TiCrN (P4/nmm) | optB86b-vdW | formation energy -1.27 eV per atom
Cd3ZnSeTe3 (R3m), -2.25% biaxial strain in the (10-10) plane | HSE06 (remark: without LO-TO splitting) | highest zone-center phonon 220 cm⁻¹
YAuSTe (R-3m) | LDA (remark: doubtful: it includes the strain energy of another functional's geometry) | formation energy -1.11 eV per atom
SrMgNH (R3m) | DSH | calculated smallest direct gap 3.582 eV
HfAuMg2 (F-43m) | r2SCAN (remark: without LO-TO splitting) | highest zone-center phonon 292 cm⁻¹
ZrPtNiGa (P-6m2) | HSE06 | volume 15.9 Å³ per atom
SnSSe (Cc) | PET-MAD-S 1.6 (machine-learned potential) | formation energy -0.41 eV per atom
Si5C4Ge (I-4m2) | PBEsol | lowest optical phonon at the zone centre (negative if imaginary) 100.9 cm⁻¹
Ga3B4P7 (I-4m2) | DD-r²SCANH | calculated smallest direct gap 1.130 eV
Cu6TeSe6 (R-3m) | r2SCAN (remark: without LO-TO splitting) | highest zone-center phonon 203 cm⁻¹
KZnHgAlS4 (C2) | HSE06 (remark: doubtful: it includes the strain energy of another functional's geometry) | energy of mixing from KHg2AlS4 and KZn2AlS4 in the I222 structure 10.32 meV/atom
Ta2Nb2V2AsP5 (Cm) | AM05 (remark: doubtful: it includes the strain energy of another functional's geometry) | formation energy -0.92 eV per atom
BaNiZnCl6 (P312) | HSE06 | shear modulus (Hill average) 13.62 GPa | Young's modulus (Hill average) 36.31 GPa | elastic constant C11 61.89 GPa | elastic constant C12 30.23 GPa | elastic constant C13 25.67 GPa | elastic constant C33 45.06 GPa
tin(IV) sulfide (I4/mcm) | HSE06 | calculated band gap 0.00 eV; vs measured: SnS2 (CdI2 type, P-3m1): band gap = 2.22 eV (single crystal, 300 K, indirect, allowed transitions, optical absorption)
MoSbBi (I4/mmm) | HSE06+D3(BJ) | formation energy 0.07 eV per atom
Ac2SeSTe (P3m1) | HSE06 | volume 34.5 Å³ per atom
K2ThSnSeS3 (Pm) | r2SCAN | formation energy -1.57 eV per atom
tetragonal silicon disulfide (I-42d), -0.8% biaxial strain in the (001) plane | PET-OMat-S (machine-learned potential) | energy relative to the unstrained cell 0.195 meV/atom | mean in-plane stress, positive in tension -0.168 GPa
GeSiO4 (I-4), on the lattice of SnSiO4 | PBE0 | calculated band gap 6.96 eV
Ti2W2CN3 (Pmm2) | PBEsol (remark: doubtful: the average over energy may be far from the value at the Fermi level itself, and can even change the other way) | density of states within about 0.2 eV of the Fermi level 0.321 states/eV per atom
BaZrCo2 (P4/mmm) | HSE12s | magnetic moment 0.59 μB per atom
Fr2CaH4 (I4/mmm) | WC | calculated band gap 2.51 eV
Hf3Co2Cu (P4/mmm) | PBEsol | volume 15.5 Å³ per atom
C40 tantalum disilicide | HISS+SOC | volume 14.2 Å³ per atom; vs measured: volume = 14.47 Å³/atom (diffraction)